Simulation summary

formula; space group; case; measured; theory; result
SrIrPdGa2; I-4m2, tetragonal; -; -; SOGGA; mean atomic volume 18.8 Å³ per atom
hexagonal Mn3Ge; -; -; ordered moment = 2.2 μB (hexagonal, breathing kagome, for Mn, 10 K, polarized neutron diffraction); OFR2; "density of states N(E) averaged over approximately EF ± 0.2 eV 0.597 states/eV per atom; DOS spin polarization near EF -19.00 %; largest local magnetic moment (spin contribution) 3.190 μ_B"
ScInAlN3; P3m1, trigonal; under an applied pressure of 4 GPa; -; DFT-HSE06; computed direct band gap 3.512 eV
ordered In0.8Ga0.2P0.8As0.2; I-4m2, tetragonal; -; -; DFT-PBEsol; bulk modulus K 67 GPa
MgGa5; R32, rhombohedral; -; -; DFT-HSE06; mean atomic volume 18.7 Å³ per atom
LiTiRhPb; F-43m, cubic; -; -; mTASK; harmonic mean of the directional hole effective masses 0.701 m₀
BaTa2Se6; P-31m, trigonal; -; -; SevenNet-l3i5 (machine-learned potential); mean atomic volume 30.2 Å³ per atom
NbSe; P6_3/mmc, hexagonal; -; -; DFT-PBEsol; ΔHf -0.67 eV/atom